Calculated properties

## TbAgTe₂ (terbium silver telluride) (P-42₁m)
DFT (PBEsol) results
cell length a: 6.962 angstrom
lattice parameter c: 9.407 angstrom
ρ: 7.605 g cm⁻³
mean nearest-neighbour distance: 2.889 angstrom

## InAl4P3As2 (R3m), at 1.5 GPa
HSE06 hybrid DFT results
calculated band gap: 1.81 eV

## TiTa₂Nb₅ intermetallic (I4/mmm)
r2SCAN meta-GGA results
DOS within ~0.2 eV of EF: 1.540 states/eV per atom

## MnPd₇ intermetallic (Fm-3m)
DFT-LDA results
remark: not the ground state; doubtful
spin polarization around the Fermi energy: -5.78 %

## InAl₃PAs₃ (Pmm2), at 8 GPa
PET-OMat-S (machine-learned potential) results
V/N: 21.9 Å³ per atom

## SiGe (Imm2), -0.8% biaxial strain in the (001) plane
Tersoff (force field) results
energy relative to the unstrained structure: 1.598 meV per atom
average in-plane normal stress (+ tensile, − compressive): -1.422 GPa

## zinc-blende cuprous bromide
DFT (PBEsol) results
polycrystalline longitudinal sound velocity: 3.598 km s⁻¹
transverse acoustic velocity vT in polycrystalline form: 1.501 km s⁻¹
Debye temperature from elastic constants: 180.9 K
experimental value: longitudinal speed of sound 3.33 km/s (single crystal, low temperature, resonant Brillouin scattering), Debye temperature 207 K (300 K)

## Ba₂ZrPbO₆ (barium zirconium lead oxide) (Fm-3m), +0.5% [111] uniaxial strain
DFT (PBEsol) results
lowest Γ-point phonon frequency excluding acoustic modes (imaginary reported as negative): -104.1 cm-1
average electronic part of the relative permittivity: 5.222
directionally averaged long-wavelength refractive index: 2.285
ne − no: 0.005

## K2LaBiSe4 (P2/m)
DFT (PBEsol) results
formation energy per atom: -1.29 eV atom⁻¹

## nickel monoboride (Pnma)
DFT (PBEsol) results
V/N: 7.9 Å³ per atom
experimental value: NiB (Cmcm): volume 8.02 Å³/atom (diffraction)

## 1T-HfSe2 (P-3m1), +1% uniaxial strain along [0001]
r²SCAN+rVV10 results
V/N: 25.5 Å³ per atom

## rock-salt lanthanum monoxide, (001) in-plane biaxial strain of -1.5%
rVV10 results
DOS within ~0.2 eV of EF: 0.532 states/eV per atom
average Fermi velocity: 6.666 10⁵ m/s
energy relative to the unstrained structure: 7.472 meV per atom
average in-plane normal stress (+ tensile, − compressive): -4.537 GPa

## NiCu₄ intermetallic (I4/m)
PET-OMat-S (machine-learned potential) results
V/N: 11.5 Å³ per atom

## tin triphosphide (Pmm2)
HSE06 hybrid DFT results
remark: doubtful
average Fermi velocity: 9.281 10⁵ m/s

## TiTa₂Mo₆ intermetallic (P-31m)
DFT (PBEsol) results
V/N: 15.8 Å³ per atom

## hcp elemental silver (P6₃/mmc)
HSE12s results
calculated band gap: 0.00 eV
experimental value: Ag (Fm-3m): band gap 0 eV (a metal, no gap)